Relaxed structures from a DFT study of Be on Mg's site in MgF2 (P42/mnm)

They can include metastable forms and reference structures, such as a clean host or a free molecule. Learned potentials proposed many of the starting structures, and made any amorphous part.

A periodic cell (BeF52Mg25), relaxed in r2SCAN with forces of up to 0.13 eV/Å left:
78
Lattice="9.2388 0 -3.0447 0 4.6194 -9.1341 4.6194 9.2388 0" pbc="T T T"
F 8.388 5.478 -10.836
Mg 6.964 6.908 -10.682
F 10.148 8.332 -10.67
F 8.331 10.175 -10.665
Mg 11.601 11.591 -10.674
F 10.169 12.96 -10.67
Mg 9.243 4.619 -9.214
F 6.06 5.994 -9.154
F 7.867 7.816 -9.153
Be 0.01 4.636 -9.127
Mg 4.635 4.609 -9.136
F 1.289 5.913 -9.135
F 10.629 6.01 -9.136
F 3.183 7.796 -9.134
Mg 4.61 9.206 -9.129
Mg 9.243 9.26 -9.144
F 6.025 10.602 -9.133
F 10.662 10.653 -9.148
F 7.865 12.441 -9.133
F 12.482 12.463 -9.134
F 5.485 13.001 -7.786
F 5.545 3.705 -7.602
F 3.707 5.518 -7.622
F 8.341 5.521 -7.646
Mg 2.268 6.887 -7.627
Mg 6.942 6.923 -7.619
F 5.524 8.308 -7.603
F 10.153 8.337 -7.619
F 3.716 10.142 -7.613
F 12.954 10.136 -7.574
F 8.329 10.158 -7.609
Mg 11.564 11.544 -7.607
Mg 6.9 11.565 -7.636
F 3.189 3.236 -6.109
F 7.873 3.193 -6.073
Mg 4.62 4.615 -6.088
Mg 9.252 4.63 -6.107
F 6.023 6.017 -6.09
F 10.653 6.034 -6.075
F 3.209 7.822 -6.103
F 7.839 7.84 -6.089
Mg 4.609 9.227 -6.071
Mg 9.244 9.242 -6.091
F 10.677 10.62 -6.069
F 5.99 10.662 -6.106
Mg 2.299 2.312 -4.573
F 0.91 3.721 -4.604
F 5.536 3.698 -4.57
F 10.146 3.712 -4.565
F 3.709 5.521 -4.562
F 8.336 5.548 -4.576
Mg 2.311 6.929 -4.566
Mg 6.921 6.934 -4.56
F 10.155 8.338 -4.557
F 8.318 10.151 -4.575
Mg 6.965 2.291 -4.541
Mg 11.595 6.971 -4.55
F 5.523 8.336 -4.532
F 8.389 0.858 -4.383
F 1.382 1.394 -3.045
F 5.997 1.417 -3.045
F 3.202 3.204 -3.033
F 7.837 3.257 -3.045
Mg 4.619 4.598 -3.037
Mg 9.252 4.653 -3.049
F 5.994 6.043 -3.025
F 10.677 6.058 -3.045
F 3.233 7.848 -3.041
F 7.803 7.864 -3.024
F 12.566 7.936 -3.046
Mg 4.62 9.236 -2.963
Mg 9.23 9.247 -3.043
F 3.692 0.897 -1.509
Mg 2.265 2.27 -1.508
F 5.529 3.684 -1.514
F 3.714 5.523 -1.51
Mg 6.896 6.952 -1.496
F 5.477 8.388 -1.339

A periodic cell (BeF52Mg25, charge +2), relaxed in r2SCAN with forces of up to 0.18 eV/Å left:
78
Lattice="9.2388 0 -3.0447 0 4.6194 -9.1341 4.6194 9.2388 0" pbc="T T T"
F 8.343 5.499 -10.811
Mg 6.921 6.954 -10.665
F 10.154 8.314 -10.672
F 8.348 10.157 -10.659
Mg 11.609 11.599 -10.655
F 10.189 12.972 -10.669
Mg 9.248 4.614 -9.154
F 6.036 6.007 -9.15
Mg 4.625 4.607 -9.136
F 1.17 5.835 -9.124
F 10.608 6.021 -9.124
F 3.145 7.761 -9.134
F 7.86 7.823 -9.148
Mg 4.577 9.199 -9.132
Mg 9.257 9.242 -9.138
F 6.015 10.6 -9.138
F 10.659 10.65 -9.148
F 7.864 12.424 -9.137
F 12.47 12.482 -9.122
F 0.932 3.7 -7.58
F 5.537 3.71 -7.607
F 3.676 5.506 -7.625
F 8.335 5.525 -7.623
Mg 2.264 6.878 -7.6
Mg 6.937 6.927 -7.617
Mg 11.544 6.926 -7.605
F 5.511 8.306 -7.619
F 10.164 8.337 -7.609
F 8.333 10.143 -7.613
F 12.943 10.141 -7.6
F 3.715 10.159 -7.621
Mg 6.922 11.536 -7.624
Mg 11.555 11.549 -7.604
F 3.226 3.203 -6.091
F 7.865 3.201 -6.069
Mg 4.608 4.621 -6.093
Mg 9.253 4.624 -6.088
F 6.015 6.015 -6.095
F 10.648 6.034 -6.065
F 3.209 7.825 -6.091
F 7.849 7.835 -6.091
Mg 4.604 9.226 -6.09
Mg 9.246 9.24 -6.084
F 6.011 10.625 -6.094
F 10.665 10.63 -6.069
Mg 2.304 2.303 -4.57
Mg 6.922 2.336 -4.55
F 0.918 3.711 -4.566
F 5.516 3.715 -4.566
F 10.15 3.693 -4.551
F 3.693 5.524 -4.565
F 8.344 5.543 -4.565
Mg 6.926 6.926 -4.569
Mg 11.597 6.979 -4.558
F 5.523 8.32 -4.572
F 10.187 8.357 -4.55
F 8.321 10.143 -4.564
F 8.348 0.876 -4.395
F 1.362 1.393 -3.056
Be 8.953 0.239 -3.036
F 6.002 1.422 -3.039
F 3.202 3.196 -3.028
F 7.84 3.251 -3.042
Mg 4.591 4.61 -3.039
Mg 9.272 4.655 -3.045
F 6.014 5.996 -3.049
F 10.711 6.082 -3.038
F 7.857 7.821 -3.046
F 3.227 7.855 -3.044
F 12.654 8.05 -3.047
Mg 4.617 9.228 -3.026
Mg 9.232 9.247 -3.038
F 5.53 8.291 -1.559
F 3.663 0.869 -1.51
Mg 2.25 2.24 -1.523
F 5.502 3.699 -1.516
F 3.713 5.547 -1.506
Mg 6.926 6.908 -1.518

A periodic cell (BeF52Mg25, charge +1, atomic moments summing to 0.9 μB), relaxed in r2SCAN:
78
Lattice="9.2388 0 -3.0447 0 4.6194 -9.1341 4.6194 9.2388 0" pbc="T T T"
F 8.39 5.472 -10.851
Mg 6.96 6.913 -10.68
F 10.151 8.329 -10.674
F 8.331 10.17 -10.662
Mg 11.591 11.58 -10.663
F 10.174 12.961 -10.674
Mg 9.246 4.617 -9.204
F 6.063 5.994 -9.158
F 7.872 7.81 -9.156
Be 0.012 4.636 -9.132
Mg 4.641 4.61 -9.134
F 1.285 5.909 -9.134
F 10.627 6.01 -9.143
F 3.184 7.795 -9.135
Mg 4.608 9.201 -9.128
Mg 9.247 9.252 -9.14
F 6.021 10.604 -9.134
F 10.657 10.652 -9.143
F 7.866 12.441 -9.136
F 12.483 12.463 -9.139
F 5.482 13.005 -7.805
F 5.546 3.706 -7.603
F 3.703 5.517 -7.627
F 8.337 5.518 -7.647
Mg 2.28 6.895 -7.619
Mg 6.942 6.923 -7.616
F 5.527 8.309 -7.605
F 10.156 8.335 -7.616
F 3.713 10.145 -7.617
F 12.952 10.138 -7.577
F 8.328 10.155 -7.612
Mg 11.565 11.546 -7.604
Mg 6.907 11.559 -7.634
F 3.186 3.238 -6.113
F 7.876 3.19 -6.068
Mg 4.618 4.615 -6.088
Mg 9.249 4.628 -6.107
F 6.019 6.018 -6.09
F 10.649 6.032 -6.077
F 3.213 7.826 -6.101
F 7.843 7.839 -6.088
Mg 4.614 9.229 -6.071
Mg 9.245 9.242 -6.089
F 10.678 10.619 -6.066
F 5.986 10.667 -6.11
Mg 2.298 2.312 -4.575
F 0.911 3.72 -4.601
F 5.536 3.701 -4.567
F 10.149 3.711 -4.561
F 3.705 5.522 -4.562
F 8.335 5.547 -4.573
Mg 2.311 6.929 -4.566
Mg 6.92 6.934 -4.562
Mg 11.583 6.963 -4.559
F 10.159 8.339 -4.55
F 8.316 10.151 -4.575
Mg 6.956 2.298 -4.544
F 5.526 8.338 -4.532
F 8.386 0.854 -4.371
F 1.38 1.393 -3.039
F 5.997 1.416 -3.043
F 3.206 3.205 -3.035
F 7.842 3.253 -3.044
Mg 4.616 4.605 -3.04
Mg 9.255 4.655 -3.05
F 5.99 6.046 -3.022
F 10.678 6.061 -3.043
F 3.235 7.848 -3.035
F 7.801 7.863 -3.021
F 12.575 7.945 -3.044
Mg 4.617 9.239 -2.975
Mg 9.222 9.248 -3.044
F 3.689 0.896 -1.504
Mg 2.273 2.277 -1.516
F 5.53 3.688 -1.517
F 3.712 5.527 -1.504
Mg 6.901 6.945 -1.499
F 5.475 8.389 -1.33

A periodic cell (BeF128Mg63), relaxed in r2SCAN:
192
Lattice="-9.2388 -9.2388 0 9.2388 -9.2388 0 0 -9.2388 12.1788" pbc="T T T"
Be 0.01 -18.461 0.002
F 1.299 -17.177 0.001
F -1.41 -15.229 0.001
Mg -0.002 -13.849 0
F -3.218 -12.456 0
F 1.402 -12.455 0
F -5.994 -10.654 0
F -1.399 -10.638 0
F 3.221 -10.637 0
Mg -4.616 -9.244 0
Mg 0 -9.239 0
Mg 4.618 -9.234 0
F -3.221 -7.841 0
F 1.4 -7.841 0
F 5.996 -7.823 0
F -6.047 -6.047 0
F -1.401 -6.023 0
F 3.219 -6.022 0
Mg -4.619 -4.619 0
Mg 0.003 -4.628 0
Mg 4.619 -4.619 -0.001
F -3.193 -3.194 0.001
F 1.411 -3.248 0
F -1.304 -1.307 -0.001
F -0.854 -17.618 1.342
F -8.376 -10.096 1.347
Mg -2.285 -16.188 1.496
Mg 2.275 -16.202 1.505
F -3.702 -14.774 1.522
F 0.905 -14.776 1.514
F -5.537 -12.944 1.523
F -0.905 -12.942 1.527
F 3.71 -12.949 1.517
Mg -6.952 -11.529 1.496
Mg -2.309 -11.547 1.525
Mg 2.312 -11.546 1.524
Mg 6.969 -11.512 1.502
F -3.707 -10.146 1.526
F 0.91 -10.149 1.527
F 5.542 -10.141 1.514
F -5.541 -8.336 1.514
F -0.91 -8.331 1.527
F 3.708 -8.332 1.526
Mg -2.311 -6.931 1.524
Mg 2.31 -6.931 1.524
F -3.711 -5.53 1.516
F 0.906 -5.536 1.526
F -0.903 -3.703 1.514
Mg 0.003 -18.479 2.96
F -3.192 -17.094 3.021
F 1.39 -17.086 3.035
F -1.38 -15.282 3.023
F 3.212 -15.266 3.025
Mg -4.619 -13.859 3.036
Mg 0.004 -13.86 3.041
Mg 4.621 -13.858 3.04
F -3.219 -12.458 3.046
F 1.402 -12.458 3.048
F -7.857 -12.435 3.023
F 6.029 -12.45 3.023
F -6.044 -10.623 3.021
F 3.223 -10.639 3.048
F 7.854 -10.631 3.036
Mg -4.624 -9.238 3.041
Mg 4.626 -9.241 3.04
F -3.222 -7.839 3.048
F -1.401 -6.02 3.048
F 3.22 -6.021 3.046
Mg -0.002 -4.618 3.041
F -1.399 -10.638 3.051
Mg 0 -9.239 3.056
F 1.4 -7.841 3.05
F 0.906 -19.382 4.521
F -0.903 -17.573 4.52
F 3.71 -17.566 4.565
Mg -2.303 -16.173 4.553
Mg 2.312 -16.166 4.557
F -3.705 -14.772 4.56
F 0.913 -14.767 4.565
F 5.53 -14.768 4.567
F -0.912 -12.954 4.565
F -5.532 -12.945 4.559
F 3.711 -12.948 4.567
F 8.328 -12.95 4.565
Mg 6.929 -11.55 4.555
Mg -6.934 -11.544 4.553
Mg -2.309 -11.548 4.571
Mg 2.31 -11.547 4.573
F -3.715 -10.152 4.565
F 0.91 -10.148 4.584
F 5.531 -10.15 4.565
F -0.909 -8.331 4.584
F 3.717 -8.326 4.564
Mg -2.309 -6.931 4.573
Mg 2.31 -6.931 4.571
F 0.913 -5.524 4.565
F -1.399 -19.878 6.079
Mg 0.001 -18.478 6.057
F -3.215 -17.081 6.08
F 1.401 -17.077 6.079
F -6.019 -15.258 6.093
F -1.396 -15.263 6.08
F 3.22 -15.258 6.086
Mg -4.619 -13.859 6.085
Mg 0 -13.858 6.09
Mg 4.62 -13.858 6.094
F -7.842 -12.454 6.08
F -3.22 -12.459 6.093
F 1.397 -12.454 6.099
F 6.02 -12.459 6.086
F -6.023 -10.636 6.08
F -1.4 -10.64 6.1
F 3.216 -10.636 6.099
Mg -4.619 -9.239 6.09
Mg 0 -9.239 6.122
Mg 4.62 -9.239 6.089
F -3.215 -7.842 6.099
F 1.4 -7.839 6.099
F -1.396 -6.024 6.099
Mg 0 -4.62 6.089
F -0.912 -22.193 7.614
Mg -2.309 -20.786 7.608
Mg 2.31 -20.785 7.606
F -3.716 -19.391 7.614
F 0.91 -19.386 7.595
F -5.531 -17.567 7.614
F -0.909 -17.57 7.595
F 3.717 -17.565 7.615
Mg -6.929 -16.167 7.622
Mg -2.309 -16.17 7.606
Mg 2.31 -16.169 7.608
Mg 6.935 -16.173 7.626
F -8.327 -14.767 7.614
F -3.71 -14.769 7.612
F 0.913 -14.763 7.614
F 5.533 -14.772 7.62
F -0.912 -12.95 7.614
F -5.529 -12.949 7.612
F 3.706 -12.945 7.62
Mg -2.311 -11.55 7.623
Mg 2.304 -11.544 7.626
F -3.709 -10.15 7.614
F 0.905 -10.144 7.658
F -0.905 -8.335 7.658
Mg 0.003 -23.099 9.138
F -3.219 -21.696 9.133
F 1.402 -21.697 9.132
F -1.399 -19.876 9.129
F 3.223 -19.878 9.131
Mg -4.625 -18.477 9.138
Mg 0.001 -18.477 9.123
Mg 4.625 -18.48 9.139
F -7.852 -17.085 9.144
F -3.223 -17.078 9.131
F 1.4 -17.079 9.128
F -1.402 -15.259 9.131
F 3.22 -15.259 9.133
Mg -4.619 -13.858 9.139
Mg -0.003 -13.857 9.138
Mg 4.619 -13.858 9.144
F -1.389 -10.63 9.144
F 6.046 -17.095 9.159
F -6.028 -15.266 9.154
F 7.858 -15.282 9.157
F -3.211 -12.45 9.155
F 1.38 -12.434 9.156
F 3.193 -10.622 9.158
Mg 0 -9.24 9.22
F 0.904 -24.015 10.665
F -0.905 -22.181 10.653
F 3.71 -22.187 10.662
Mg -2.309 -20.786 10.655
Mg 2.312 -20.785 10.655
F -3.707 -19.385 10.652
F 0.911 -19.386 10.652
F 5.541 -19.381 10.665
F -5.543 -17.576 10.665
F -0.91 -17.569 10.652
F 3.708 -17.57 10.653
Mg -6.965 -16.203 10.674
Mg -2.311 -16.171 10.655
Mg 2.31 -16.17 10.655
Mg 6.954 -16.188 10.684
F -3.711 -14.769 10.662
F 0.906 -14.775 10.652
F 5.538 -14.773 10.656
F -0.904 -12.942 10.665
F 3.701 -12.941 10.656
Mg -2.272 -11.513 10.677
Mg 2.284 -11.527 10.684
F 8.384 -17.617 10.837
F 0.859 -10.093 10.836

A periodic cell (BeF52Mg25), relaxed in HSE06 with forces of up to 0.12 eV/Å left:
78
Lattice="9.2388 0 -3.0447 0 4.6194 -9.1341 4.6194 9.2388 0" pbc="T T T"
F 8.388 5.478 -10.836
Mg 6.964 6.908 -10.682
F 10.148 8.332 -10.67
F 8.331 10.175 -10.665
Mg 11.601 11.591 -10.674
F 10.169 12.96 -10.67
Mg 9.243 4.619 -9.214
F 6.06 5.994 -9.154
F 7.867 7.816 -9.153
Be 0.01 4.636 -9.127
Mg 4.635 4.609 -9.136
F 1.289 5.913 -9.135
F 10.629 6.01 -9.136
F 3.183 7.796 -9.134
Mg 4.61 9.206 -9.129
Mg 9.243 9.26 -9.144
F 6.025 10.602 -9.133
F 10.662 10.653 -9.148
F 7.865 12.441 -9.133
F 12.482 12.463 -9.134
F 5.485 13.001 -7.786
F 5.545 3.705 -7.602
F 3.707 5.518 -7.622
F 8.341 5.521 -7.646
Mg 2.268 6.887 -7.627
Mg 6.942 6.923 -7.619
F 5.524 8.308 -7.603
F 10.153 8.337 -7.619
F 3.716 10.142 -7.613
F 12.954 10.136 -7.574
F 8.329 10.158 -7.609
Mg 11.564 11.544 -7.607
Mg 6.9 11.565 -7.636
F 3.189 3.236 -6.109
F 7.873 3.193 -6.073
Mg 4.62 4.615 -6.088
Mg 9.252 4.63 -6.107
F 6.023 6.017 -6.09
F 10.653 6.034 -6.075
F 3.209 7.822 -6.103
F 7.839 7.84 -6.089
Mg 4.609 9.227 -6.071
Mg 9.244 9.242 -6.091
F 10.677 10.62 -6.069
F 5.99 10.662 -6.106
Mg 2.299 2.312 -4.573
F 0.91 3.721 -4.604
F 5.536 3.698 -4.57
F 10.146 3.712 -4.565
F 3.709 5.521 -4.562
F 8.336 5.548 -4.576
Mg 2.311 6.929 -4.566
Mg 6.921 6.934 -4.56
F 10.155 8.338 -4.557
F 8.318 10.151 -4.575
Mg 6.965 2.291 -4.541
Mg 11.595 6.971 -4.55
F 5.523 8.336 -4.532
F 8.389 0.858 -4.383
F 1.382 1.394 -3.045
F 5.997 1.417 -3.045
F 3.202 3.204 -3.033
F 7.837 3.257 -3.045
Mg 4.619 4.598 -3.037
Mg 9.252 4.653 -3.049
F 5.994 6.043 -3.025
F 10.677 6.058 -3.045
F 3.233 7.848 -3.041
F 7.803 7.864 -3.024
F 12.566 7.936 -3.046
Mg 4.62 9.236 -2.963
Mg 9.23 9.247 -3.043
F 3.692 0.897 -1.509
Mg 2.265 2.27 -1.508
F 5.529 3.684 -1.514
F 3.714 5.523 -1.51
Mg 6.896 6.952 -1.496
F 5.477 8.388 -1.339

A periodic cell (BeF52Mg25, charge +1, net moment 1 μB), relaxed in HSE06:
78
Lattice="9.2388 0 -3.0447 0 4.6194 -9.1341 4.6194 9.2388 0" pbc="T T T"
F 8.434 5.477 -10.907
Mg 6.94 6.907 -10.684
F 10.161 8.349 -10.665
F 8.345 10.167 -10.652
F 10.191 12.931 -10.692
Mg 11.435 11.422 -10.549
Mg 9.23 4.601 -9.227
F 6.064 5.985 -9.168
F 10.632 6.013 -9.183
F 7.848 7.785 -9.161
F 12.445 12.422 -9.173
Mg 4.648 4.618 -9.127
Be 0.276 4.9 -9.135
F 1.376 6.012 -9.141
F 3.213 7.841 -9.143
Mg 4.643 9.215 -9.128
Mg 9.199 9.206 -9.119
F 6.019 10.633 -9.134
F 7.886 12.448 -9.137
F 10.611 10.591 -9.041
F 5.494 13.06 -7.865
F 8.304 5.482 -7.675
F 5.551 3.701 -7.6
F 3.725 5.543 -7.625
Mg 6.931 6.91 -7.609
Mg 2.338 6.954 -7.606
F 5.525 8.322 -7.597
F 10.132 8.304 -7.602
F 8.305 10.134 -7.601
F 12.959 10.139 -7.559
F 3.7 10.174 -7.634
Mg 11.562 11.537 -7.566
Mg 6.925 11.571 -7.64
F 10.606 5.973 -6.18
F 3.18 3.249 -6.116
Mg 4.621 4.617 -6.088
Mg 9.205 4.588 -6.134
F 6.023 6.016 -6.082
F 7.844 7.825 -6.082
F 3.22 7.867 -6.091
Mg 4.638 9.247 -6.056
Mg 9.234 9.236 -6.089
F 5.983 10.686 -6.126
F 7.863 3.163 -6.044
F 10.684 10.59 -6.038
Mg 11.428 6.811 -4.673
Mg 2.293 2.313 -4.584
F 0.872 3.686 -4.629
F 5.534 3.703 -4.567
F 10.161 3.733 -4.575
F 3.718 5.546 -4.568
F 8.346 5.545 -4.579
Mg 2.312 6.932 -4.604
Mg 6.919 6.931 -4.558
F 8.317 10.145 -4.575
Mg 6.937 2.286 -4.525
F 5.524 8.341 -4.513
F 10.167 8.304 -4.528
F 8.437 0.861 -4.317
F 3.21 3.242 -3.066
Mg 4.633 4.628 -3.052
Mg 9.218 4.619 -3.051
F 1.392 1.4 -3.021
F 6.006 1.383 -3.039
F 7.826 3.237 -3.039
F 10.653 6.03 -3.044
F 5.994 6.064 -3.006
F 3.197 7.823 -3.001
F 7.803 7.863 -3.016
F 12.505 7.873 -3.046
Mg 4.611 9.227 -2.957
Mg 9.205 9.25 -3.042
F 3.712 0.908 -1.505
Mg 2.333 2.338 -1.549
F 5.518 3.702 -1.529
F 3.698 5.564 -1.487
Mg 6.919 6.952 -1.49
F 5.494 8.441 -1.279

A periodic cell (BeF52Mg25, charge +1, net moment 1 μB), relaxed in HSE06 with forces of up to 0.11 eV/Å left:
78
Lattice="9.2388 0 -3.0447 0 4.6194 -9.1341 4.6194 9.2388 0" pbc="T T T"
F 8.441 5.496 -10.899
Mg 6.942 6.91 -10.682
F 10.16 8.346 -10.664
F 8.35 10.171 -10.65
F 10.191 12.924 -10.691
Mg 11.436 11.416 -10.54
Mg 9.229 4.606 -9.222
F 6.067 5.981 -9.17
F 10.639 6.009 -9.182
F 7.845 7.791 -9.158
F 12.443 12.426 -9.174
Mg 4.647 4.617 -9.129
Be 0.248 4.921 -9.144
F 1.373 5.996 -9.141
F 3.209 7.834 -9.143
Mg 4.638 9.213 -9.129
Mg 9.199 9.207 -9.117
F 6.011 10.637 -9.137
F 7.877 12.451 -9.136
F 10.61 10.59 -9.032
F 5.465 13.043 -7.866
F 8.306 5.484 -7.672
F 5.548 3.701 -7.599
F 3.725 5.542 -7.626
Mg 6.93 6.91 -7.61
Mg 2.342 6.958 -7.602
F 5.524 8.319 -7.601
F 10.132 8.301 -7.601
F 8.306 10.135 -7.599
F 12.961 10.141 -7.562
F 3.695 10.167 -7.631
Mg 11.564 11.539 -7.563
Mg 6.921 11.569 -7.641
F 10.609 5.97 -6.185
F 3.177 3.25 -6.12
Mg 4.62 4.617 -6.087
Mg 9.209 4.588 -6.132
F 6.025 6.015 -6.082
F 7.842 7.826 -6.083
F 3.222 7.864 -6.087
Mg 4.638 9.246 -6.06
Mg 9.237 9.232 -6.088
F 5.984 10.684 -6.127
F 7.862 3.169 -6.044
F 10.689 10.587 -6.035
Mg 11.434 6.802 -4.678
Mg 2.294 2.311 -4.587
F 0.872 3.686 -4.629
F 5.531 3.702 -4.565
F 10.162 3.729 -4.572
F 3.722 5.546 -4.568
F 8.352 5.548 -4.577
Mg 2.315 6.932 -4.601
Mg 6.921 6.931 -4.558
F 8.323 10.144 -4.575
Mg 6.939 2.291 -4.525
F 5.525 8.342 -4.516
F 10.175 8.298 -4.526
F 8.442 0.876 -4.32
F 3.212 3.239 -3.071
F 1.397 1.401 -3.023
F 6.019 1.374 -3.038
F 7.82 3.248 -3.038
Mg 4.633 4.627 -3.05
Mg 9.225 4.624 -3.049
F 10.671 6.041 -3.042
F 5.997 6.062 -3.006
F 3.2 7.826 -2.997
F 7.804 7.863 -3.016
F 12.546 7.925 -3.031
Mg 4.613 9.232 -2.964
Mg 9.209 9.246 -3.042
Mg 2.34 2.342 -1.554
F 3.713 0.908 -1.508
F 5.517 3.697 -1.528
F 3.695 5.554 -1.492
Mg 6.918 6.955 -1.492
F 5.476 8.433 -1.286

A periodic cell (BeF52Mg25, charge +1, net moment 1 μB), relaxed in DD-RSH-CAM with forces of up to 0.23 eV/Å left:
78
Lattice="9.2388 0 -3.0447 0 4.6194 -9.1341 4.6194 9.2388 0" pbc="T T T"
F 8.467 5.496 -10.904
Mg 6.938 6.913 -10.683
F 10.154 8.36 -10.662
F 10.173 12.911 -10.682
F 8.357 10.157 -10.647
Mg 11.397 11.385 -10.501
Mg 9.236 4.613 -9.238
F 6.063 5.991 -9.174
F 10.649 6.03 -9.181
F 7.832 7.788 -9.159
F 12.428 12.41 -9.179
Mg 4.643 4.614 -9.132
Be 0.316 4.939 -9.136
F 1.396 6.027 -9.142
F 3.206 7.828 -9.145
Mg 4.629 9.216 -9.127
Mg 9.193 9.196 -9.107
F 5.999 10.662 -9.135
F 7.883 12.433 -9.134
F 10.601 10.581 -9.007
F 0.887 3.85 -7.86
F 8.308 5.478 -7.681
F 5.545 3.707 -7.6
F 3.733 5.533 -7.625
Mg 6.925 6.906 -7.612
Mg 2.345 6.959 -7.601
F 5.512 8.329 -7.603
F 10.125 8.304 -7.595
F 8.306 10.121 -7.595
F 12.965 10.135 -7.555
F 3.678 10.157 -7.627
Mg 11.56 11.534 -7.553
Mg 6.931 11.571 -7.641
F 10.598 5.962 -6.213
F 3.186 3.233 -6.116
Mg 4.624 4.615 -6.087
Mg 9.199 4.579 -6.147
F 6.029 6.021 -6.082
F 7.829 7.817 -6.085
F 3.22 7.859 -6.088
Mg 4.637 9.249 -6.058
Mg 9.229 9.229 -6.083
F 5.992 10.688 -6.127
F 7.849 3.166 -6.043
F 10.687 10.597 -6.027
Mg 11.392 6.772 -4.718
Mg 2.295 2.314 -4.589
F 0.868 3.692 -4.641
F 5.528 3.713 -4.558
F 10.153 3.743 -4.577
F 3.726 5.537 -4.569
F 8.357 5.537 -4.578
Mg 2.317 6.934 -4.61
Mg 6.918 6.932 -4.556
F 8.326 10.132 -4.571
Mg 6.939 2.291 -4.52
F 5.519 8.35 -4.513
F 10.152 8.283 -4.537
F 8.471 0.88 -4.321
F 3.209 3.234 -3.072
Mg 9.219 4.617 -3.051
F 1.408 1.417 -3.029
F 6.034 1.366 -3.036
F 7.811 3.245 -3.036
Mg 4.63 4.631 -3.047
F 6.002 6.069 -3.001
F 10.684 6.062 -3.043
F 3.187 7.809 -2.992
F 7.806 7.848 -3.018
F 12.566 7.935 -3.045
Mg 9.208 9.236 -3.043
Mg 4.623 9.239 -2.949
Mg 2.34 2.344 -1.561
F 3.72 0.898 -1.514
F 5.508 3.71 -1.526
F 3.676 5.545 -1.496
Mg 6.927 6.956 -1.49
F 5.509 8.473 -1.284

A periodic cell (BeF52Mg25), relaxed in DD-RSH-CAM with forces of up to 0.10 eV/Å left:
78
Lattice="9.2388 0 -3.0447 0 4.6194 -9.1341 4.6194 9.2388 0" pbc="T T T"
F 8.401 5.463 -10.844
Mg 6.961 6.909 -10.685
F 10.139 8.336 -10.669
F 8.344 10.16 -10.662
Mg 11.597 11.587 -10.669
F 10.162 12.968 -10.668
Mg 9.246 4.617 -9.21
F 6.065 6.001 -9.155
F 7.858 7.808 -9.156
Mg 4.631 4.609 -9.136
F 1.3 5.922 -9.131
F 10.634 6.014 -9.141
F 3.172 7.787 -9.134
Mg 4.61 9.21 -9.129
Mg 9.247 9.256 -9.141
F 6.033 10.614 -9.133
F 10.667 10.66 -9.14
F 7.856 12.436 -9.132
F 12.475 12.461 -9.139
F 5.469 13.014 -7.794
F 5.539 3.715 -7.604
F 3.714 5.512 -7.622
F 8.344 5.518 -7.644
Mg 2.272 6.891 -7.621
Mg 6.939 6.925 -7.619
F 5.517 8.316 -7.605
F 10.147 8.342 -7.614
F 3.723 10.138 -7.612
F 8.338 10.149 -7.611
F 12.958 10.133 -7.577
Mg 11.566 11.547 -7.606
Mg 6.901 11.566 -7.638
F 3.182 3.227 -6.109
F 7.862 3.191 -6.071
Mg 4.619 4.615 -6.089
Mg 9.254 4.629 -6.108
F 6.03 6.024 -6.089
F 10.659 6.041 -6.08
F 3.205 7.817 -6.095
F 7.833 7.832 -6.09
Mg 4.611 9.229 -6.07
Mg 9.242 9.242 -6.09
F 10.68 10.63 -6.069
F 6.001 10.668 -6.108
Mg 2.298 2.31 -4.573
F 0.905 3.723 -4.601
F 5.523 3.711 -4.567
F 10.139 3.717 -4.565
F 3.717 5.514 -4.563
F 8.345 5.539 -4.574
Mg 2.312 6.928 -4.566
Mg 6.924 6.933 -4.56
Mg 11.593 6.969 -4.551
F 10.147 8.346 -4.557
F 8.324 10.143 -4.575
Mg 6.958 2.295 -4.542
F 5.518 8.339 -4.534
F 8.393 0.851 -4.384
F 1.387 1.397 -3.041
F 6.008 1.42 -3.046
F 3.196 3.197 -3.038
F 7.829 3.243 -3.046
Mg 4.616 4.602 -3.034
Mg 9.252 4.647 -3.05
F 6.006 6.048 -3.023
F 10.686 6.066 -3.044
F 3.228 7.844 -3.035
F 7.8 7.853 -3.024
F 12.554 7.93 -3.043
Mg 4.619 9.238 -2.966
Mg 9.23 9.248 -3.042
F 3.7 0.89 -1.51
Mg 2.266 2.27 -1.513
F 5.52 3.694 -1.514
F 3.722 5.519 -1.508
Mg 6.904 6.947 -1.493
F 5.471 8.392 -1.343
Be 0.013 0.018 -0.005
